Computed values

At the HSE06@PBE level, ZrGeSi2O8 (C2/m) (at 4 GPa) shows a theoretical band gap E_g of 5.20 eV.
At the LDA level, Hg2O (Pn-3m) (at 1.5 gigapascals) (remark: doubtful) shows a N(E) within ~0.2 eV of E_F of 0.239 states/eV per atom.
At the PBE level, hexagonal Na3Sb (P63/mmc) (+0.8% biaxial strain in the (0001) plane) shows a theoretical minimum direct energy gap of 0.370 eV. When Na3Sb (hexagonal, P63/mmc) is measured, the band gap is 1.1 eV (n-type photocathode).
At the r2SCAN level, NbVN2 (Pmm2) ((001) in-plane biaxial strain of -0.8%) (remark: without LO-TO splitting) shows a highest-frequency Γ mode without LO–TO splitting of 632 1/cm.
At the HSE06 level, CdCl2-type MnCl2 (remark: not the ground state) shows a net spin moment of 1.67 μ_B/atom.
At the r²SCAN+D3(BJ) level, ε-InSe (P-6m2) shows a theoretical band gap E_g of 0.70 eV. As measured, it has a band gap of 1.31 eV (4 K, near-band-edge photoluminescence peak).
According to PBEsol, ZrPdPb2 (P4/nmm) has a volume per atom of 21.9 Å^3/atom.
At the PW91+SOC level, fcc Ag shows a N(E) within ~0.2 eV of E_F of 0.268 states/eV per atom and a Fermi velocity averaged over the Fermi surface of 14.27 10⁵ m/s.
According to PBEsol, LuTiAl2O6 (P4/mmm) (at 6 GPa) has a N(E) within ~0.2 eV of E_F of 0.289 states/eV per atom, a spin polarization around the Fermi energy of 99.84 % and a maximum local spin moment of 0.877 μB.
At the PBEsol level, Co3NiSi8 (C2/m) (-2.4% [001] uniaxial strain) shows a N(E) within ~0.4 eV of E_F of 0.263 states/eV per atom, an elastic strain energy of 4.932 meV/atom and an applied uniaxial stress (σ > 0 for tension) of -5.340 GPa.
At the PBE level, ordered Ta0.25Nb0.75Co2 (R3m) (uniaxial ε_[0001] = +1.6%, ε_⊥ = 0) shows an average nearest-neighbor distance of 2.508 Å, a shortest Co–neighbor distance in the first coordination shell of 2.364 Å and a longest Co–X distance (X = first-shell neighbor) of 2.407 Å.
According to r2SCAN, KIn2CP (P4mm) (-2.25% equibiaxial strain in (110), other strain components zero) has an elastic strain energy of 8.163 meV/atom and a half-trace of the in-plane stress tensor (compression negative) of -2.261 GPa.
According to PBEsol, In2AlN2As (P3m1) (remark: without LO-TO splitting) has a highest-frequency Γ mode without LO–TO splitting of 596 1/cm.
At the PBE level, HfZr2CN2 (C2/m) shows a theoretical band gap E_g of 0.00 eV.
At the PBEsol+D3(BJ) level, In2Al2NAs3 (Pm) shows a N(E) within ~0.2 eV of E_F of 0.083 states/eV per atom.
At the SevenNet-0 (machine-learned potential) level, RhCoAl2 (P4/mmm) shows a volume per atom of 12.7 Å^3/atom.
According to r2SCAN, Ga3NPAs (Imm2) has a volume per atom of 17.7 Å^3/atom.
At the MACE-MPA-0+D3(BJ) (machine-learned potential) level, ordered Hf0.25Zr0.5Ti0.25O2 (I-4) ((001) in-plane biaxial strain of +3%) shows an elastic strain energy of 29.91 meV/atom and a half-trace of the in-plane stress tensor (compression negative) of 13.81 GPa.
At the PBE level, BaSnHf2O6 (P4/mmm) shows a volume per atom of 14.5 Å^3/atom.
According to HSEsol, MgSnN2 (R3m) has a theoretical minimum direct energy gap of 0.536 eV. When MgSnN2 (alloy, Fm-3m) is measured, the band gap is 2.3 eV.
At the PBE+U level, Ni2GaO4 (Fd-3m) shows a maximum local spin moment of 1.640 μB.
According to r²SCAN+rVV10, TaNbO4 (Pmmm) has a N(E) within ~0.4 eV of E_F of 0.388 states/eV per atom.
At the LAK level, diamond cubic Si (Fd-3m) shows a volume per atom of 20.4 Å^3/atom. Experimentally, it has a volume of 20.02 Å³/atom (298 K, diffraction).
According to MACE-MPA-0+D3(BJ) (machine-learned potential), Ag2ZnSiSe4 (P1) has an incompressibility of 36 GPa.
At the PBE level, ErVB4 (Pbam) shows a volume per atom of 9.9 Å^3/atom. When ErVB4 (Pbam) is measured, the volume is 9.90 Å³/atom (293 K, diffraction).
According to PET-OMat-S (machine-learned potential), Ru2Pd2Si3Ge (Pm) has a volume per atom of 14.6 Å^3/atom.
According to PBEsol, TiMoCN (Cm) has a shortest C–neighbor distance in the first coordination shell of 1.986 Å and a longest C–X distance (X = first-shell neighbor) of 2.152 Å.
At the PBE+D3 level, η2-AlCu (starting from the C2/m structure) shows a N(E) within ~0.2 eV of E_F of 0.206 states/eV per atom.
At the GFN1-xTB (tight binding) level, Ga2AlP3 (I-4m2) ((001) in-plane biaxial strain of -2.4%) shows a volume per atom of 21.6 Å^3/atom.
At the PBEsol level, a 2D sheet of WCSe shows an a-axis lattice constant of 3.165 Å, a b lattice parameter of 4.509 Å, an average nearest-neighbor distance of 2.014 Å, a height difference Δz between the highest and lowest atoms of 4.025 Å, a shortest C–neighbor distance in the first coordination shell of 1.994 Å and a longest C–X distance (X = first-shell neighbor) of 2.092 Å.
According to rev-vdW-DF2, FeNbTe4 (P2/m) (at 3 gigapascals) has a volume per atom of 23.5 Å^3/atom.
At the LDA level, a 2D sheet of BP shows a theoretical minimum direct energy gap of 0.825 eV.